First-principles data

crystal & symmetry & case & theory & volume [Å³/atom] & measured \\
\hline
ZnIn2Te4 & I-4 & at 6 GPa & r2SCAN & 29.7 & - \\
VFeP & F-43m & - & PET-OMat-S (machine-learned potential) & 12.6 & - \\
PbSi5C6 & P3m1 & - & SevenNet-l3i5+D3(BJ) (machine-learned potential) & 11.4 & - \\
SbScSe2Te & R3m & - & LDA & 25.7 & - \\
L10 PtHg & - & - & PBE & 18.1 & volume = 16.88 Å³/atom (diffraction) \\
Rb2Ni3S4 & Fmmm & - & PBEsol & 21.6 & - \\
LuGaO3 & I4/mcm & - & SevenNet-0 (machine-learned potential) & 10.9 & - \\
rock-salt ScSb & Fm-3m & - & PBEsol & 24.4 & volume = 25.14 Å³/atom (diffraction) \\